cesium hexafluorosilicate (Cs2SiF6) (No. 225), keeping the Tl2SiF6 lattice / DFT (r2SCAN) (remark: without LO-TO splitting) / highest phonon wavenumber at q = 0 (without LO–TO splitting): 732 cm⁻¹; vs lab value: unstrained Cs2SiF6 (Fm-3m): highest zone-centre phonon 723 cm⁻¹ (powder, infrared absorption in Nujol mull)
Fe5Pt3Ni2 (No. 123), uniaxial [100] strain of +0.75% / PET-OMat-S (machine-learned potential) / average volume per atom: 12.8 Å³ per atom